Computed values

trigonal Be2VTiSi2 (P-3m1, #164) was studied in r2SCAN, where its volume equals 11.9 A^3/atom.
Within HSE06, elpasolite LuLiCs2Cl6 is found to have a volume of 28.9 A^3/atom.
Within PBEsol, orthorhombic CdAgCa (Pnma, #62) is found to have a volume of 23.4 A^3/atom.
beta-indium sesquiselenide (R-3m, #166) was studied in r2SCAN+rVV10, where its volume equals 25.4 A^3/atom. Measurements on it find a volume of 27.85 Å³/atom (diffraction).
Within r2SCAN+rVV10, Y4N2S3 (P-3m1) is found to have a volume of 19.9 A^3/atom.
orthorhombic rubidium bismuth double molybdate (RbBiMo2O8) (Pccm, #49) was studied in r2SCAN, where its volume equals 16.0 A^3/atom.
Within r2SCAN+rVV10, rhombohedral CuSr2SbBr2 (R3m, #160) is found to have a volume of 30.8 A^3/atom.
monoclinic MgNa2F4 (C2/m, #12) was studied in rev-vdW-DF2, where its volume equals 14.2 A^3/atom.
orthorhombic CuV2Si2 (Immm, #71) was studied in r2SCAN, where its volume equals 13.0 A^3/atom.
Within r2SCAN, hexagonal Tl2HgPt3 (P6/mmm, #191) is found to have a volume of 21.5 A^3/atom.
orthorhombic PbCsSb (Cmc21, #36) was studied in r2SCAN+rVV10, where its volume equals 39.3 A^3/atom.
monoclinic Li3ClF6 (Cm, #8) was studied in HSE06, where its volume equals 11.5 A^3/atom.